Q: What does SevenNet-0 (machine-learned potential) give for the (100) surface of Pb3Sn2Se2Te3 (C2/m) (12.7 Å film)?
A: The surface energy γ is 0.22 J/m².

Task: estimate the GGA-PBEsol result for Co2Pt2Cu (Imm2, orthorhombic).
Answer: calculated energy gap 0.00 eV

Q: What does GGA-PBEsol give for the (0001) surface of TiTa6Nb2 (P-3m1) (17.0 Å film)?
A: The calculated energy gap is 0.00 eV.

Q: What does optB88-vdW give for a (10-11) slab of IrPt (R-3m, rhombohedral) (7.1 Å slab)?
A: The E_vac − EF is 5.42 eV.

Q: What does TM give for a (101) slab of Pd2CuAl3 (P4/mmm, tetragonal) (8.6 Å slab)?
A: The calculated energy gap is 0.00 eV.

Task: estimate the r²SCAN+SOC result for NbTi5C6 (P2/m, monoclinic).
Answer: N(E) within ~0.4 eV of EF 0.199 states/eV per atom

Task: estimate the r²SCAN result for a (0001) slab of MnNi3 (P63/mmc, hexagonal) (8.1 Å slab).
Answer: average nearest-neighbor distance ⟨dNN⟩ 2.470 Å, slab thickness between the outermost nuclei 6.159 Å and minimum interatomic distance 2.456 Å

Task: estimate the rVV10 result for a 2D slab of In2Te5(II) (2 monolayers).
Answer: electron affinity 4.30 eV

Task: estimate the r²SCAN result for a Ge-on-P substitution (Ge_P) (site 4 of 4) in InGa6P7 (P1, triclinic) (1 out of 21).
Answer: cell parameter a 5.527 Å, b 6.772 Å, unit cell dimension c 8.724 Å, average distance from the dopant site to its 4 nearest neighbors 2.410 Å and per-atom volume change ΔV/V0 0.626 %

Q: What does r²SCAN+SOC give for neutral interstitial Ne (Ne_i) in IrZnIn2 (P63/mmc, hexagonal) (32 atoms per supercell)?
A: The N(E) within ~0.4 eV of EF is 0.218 states/eV per atom.

Q: What does GGA-PBEsol give for the (100) surface of ZrWGe (Pnma) (14.0 Å film)?
A: The E_vac − EF is 3.28 eV.

Task: estimate the GGA-PBEsol result for FeTa2O6 (C2/m, monoclinic).
Answer: maximum local spin moment 3.555 Bohr magnetons
Measurements on FeTa2O6 (P42/mnm) find an ordered moment of 4.08 μB (for Fe).

Q: What does GGA-PBEsol give for SnSiGeSe6 (C2, monoclinic)?
A: The formation enthalpy is -0.27 eV atom⁻¹.

Q: What does GGA-PBEsol give for the (110) surface of Ta4Al5 (I4/mmm) (12.5 Å film)?
A: The E_vac − EF is 4.61 eV.

Task: estimate the r²SCAN result for a (001) slab of VOF (Pnma, orthorhombic) (10.3 Å slab).
Answer: maximum local spin moment 1.711 Bohr magnetons

Task: estimate the GGA-PBEsol result for Mg2HfTi3O10 (Cm).
Answer: E_mix (ref. MgTi2O5 and MgHf2O5, both Cmcm) 12.14 meV atom⁻¹

Task: estimate the LDA result for a neutral vanadium antisite on the S site (4-fold site) in V4PS8 (F-43m, cubic) (26-atom supercell, elemental reference states) (remark: doubtful: it includes the strain energy of another functional's geometry).
Answer: formation enthalpy 2.25 eV

Q: What does r²SCAN give for Al2SeSTe (Cc, monoclinic)?
A: The modulus of rigidity (Hill average) is 21.19 GPa, the Young's modulus (Voigt–Reuss–Hill average) is 51.22 GPa, the E_mix (ref. Al2Se2Te and Al2S2Te, both I41md) is 1.235 meV atom⁻¹, the polycrystalline Poisson's ratio ν (Hill average) is 0.208, the aggregate compressional wave velocity VP is 4.016 km/s and the S-wave velocity of the polycrystalline material is 2.437 km/s.

Task: estimate the GGA-PBEsol result for Zn2Ge3O8 (C2/m, monoclinic).
Answer: atomic volume 10.4 Å3/atom
Experiment gives Zn2Ge3O8 (P4332) a volume of 10.65 Å³/atom (diffraction).

Task: estimate the GGA-PBEsol result for a neutral Hg-on-Cd antisite (next to 2 S and 2 Te) in Cd2Hg2STe3 (Pmm2) (32-atom cell, from the pure elements).
Answer: formation enthalpy 0.65 eV

Task: estimate the BEEF-vdW result for a (001) slab of Ti2TaNb8 (C2/m, monoclinic) (12.3 Å slab).
Answer: calculated energy gap 0.00 eV

Task: estimate the r²SCAN result for Li substituting for Cu in CoCuAl (F-43m) (1 in 16).
Answer: N(E) within ~0.4 eV of EF 0.543 states/eV per atom, spin polarisation near the Fermi level -32.39 %, M_tot per cell 27.33 Bohr magnetons and maximum local spin moment 1.804 Bohr magnetons

Task: estimate the GGA-PBEsol result for a Ga-on-Sn substitution (Ga_Sn) in Cs2SnCl2At2 (I4/mmm, tetragonal) (1 out of 5) (remark: doubtful).
Answer: M_tot per cell 0.500 Bohr magnetons and maximum local spin moment 0.129 Bohr magnetons

Q: What does HISS+SOC give for a (001) slab of Ba3Si2As4 (C2/c, monoclinic) (9.7 Å slab)?
A: The calculated energy gap is 1.55 eV.